Calculated properties

## Ta4VMn5 [No. 123], under biaxial strain of -1% in the (001) plane
r²SCAN results
V/N: 13.4 Å^3/atom

## wurtzite HgTe [P63mc]
DFT-LDA results
V/N: 33.2 Å^3/atom
expt.: HgTe (F-43m): volume = 33.85 Å³/atom (diffraction)

## Ta3MoO8 [No. 139]
r²SCAN results
V/N: 10.2 Å^3/atom

## InS [No. 92]
r²SCAN results
V/N: 33.5 Å^3/atom
expt.: InS (Pnnm): volume = 23.29 Å³/atom (diffraction)

## InGaNSb [No. 156], at 6 gigapascals
GGA-PBEsol results
V/N: 18.4 Å^3/atom

## LaAg2AlPb [No. 107], 50% unlike-species pairs, I4mm ordering
PET-MAD-S 1.6 (machine-learned potential) results
V/N: 23.4 Å^3/atom

## Rb2TiF5 [No. 123]
r²SCAN results
V/N: 19.4 Å^3/atom

## Ag6Cu2Zn [No. 69]
r²SCAN results
V/N: 15.6 Å^3/atom

## Li2InMnSe4 [No. 10]
r²SCAN results
V/N: 20.3 Å^3/atom

## Ru5Pt2Si2Ge2 [No. 156], at 15 gigapascals
MS0 results
V/N: 13.6 Å^3/atom

## Ba4ZnAg2Al [Pmm2], Pmm2 order with 0% unlike pairs
GGA-PBEsol results
V/N: 34.4 Å^3/atom

## ilmenite CdTiO3 [R-3], at 6 GPa
PET-OMat-S (machine-learned potential) results
V/N: 11.8 Å^3/atom
expt.: CdTiO3 (R-3) at ambient pressure: volume = 11.85 Å³/atom (diffraction)